| compound | space group | system | method | remark | result | experiment |
|---|---|---|---|---|---|---|
| Ta₂CrWN₂ | P4mm, No. 99 | - | HSE06 | - | volume 11.6 Å³ per atom | - |
| (112̄0) YScCu₂O₄ surface | P3̄m1, No. 164 | thickness t = 8.4 Å | PBEsol | - | ionization energy 3.91 eV | - |
| (101̄0) Zn₃S₂Te surface | P6₃mc, No. 186 | thickness t = 6.8 Å | r²SCAN | - | surface energy 0.60 J/m² | - |
| RbMnVBr₆ | P312, No. 149 | neutral interstitial H atom, calculated in a cell of 27 atoms | r²SCAN | doubtful: the cells may be in different spin or electronic states, so their differences needn't come from the stated change | density of states within about 0.4 eV of the Fermi level 0.200 states/eV per atom | - |
| MgPt2Ga | P63/mmc | (11-20) surface, 10.6 Å film | PET-OMat-S (machine-learned potential) | - | surface energy 1.11 J/m² | - |
| (0001) Mg₃Ni₂In₂ surface | R3̄m, No. 166 | thickness t = 13.9 Å | BEEF-vdW | doubtful: it includes the strain energy of another functional's geometry | surface energy 0.97 J/m² | - |
| YScAu₂Ge₂ | P3m1, No. 156 | - | rev-vdW-DF2 | - | density of states within about 0.2 eV of the Fermi level 0.337 states/eV per atom | - |
| TaN | P6̄2m, No. 189 | Co atom occupying a Ta lattice site (6-fold site), 1 of 18 replaced | r²SCAN | - | density of states within about 0.4 eV of the Fermi level 0.148 states/eV per atom | - |
| SrAuSbSe₃ | P2₁/m, No. 11 | La atom occupying a Sr lattice site, 1 of 4 replaced | HSE06 | doubtful: it includes the strain energy of another functional's geometry | substitution energy -0.62 eV | - |
| Zr₂S₃Se | C2/m, No. 12 | free-standing 2D crystal, 1L | HSE03 | - | ionization energy 6.58 eV | ZrS1.5Se0.5 (alloy, P-3m1): ionisation energy = 6.74 eV ((001) face, photoemission threshold) |
| La₅P₄Sb | C2/m, No. 12 | neutral La vacancy (next to 6 P), calculated in a cell of 30 atoms | r²SCAN | - | mean outward shift of the defect site's first shell of neighbours 0.220 Å; largest shift of a host atom 0.257 Å | - |
| RbMgBO3 | P213 | neutral Rb vacancy, 24-atom cell | r²SCAN | - | reflectance at 589 nm 3.103 %; refractive index at 589 nm 1.426; extinction coefficient at 589 nm 0.032; refractive index at 193 nm 1.754; extinction coefficient at 193 nm 0.041 | - |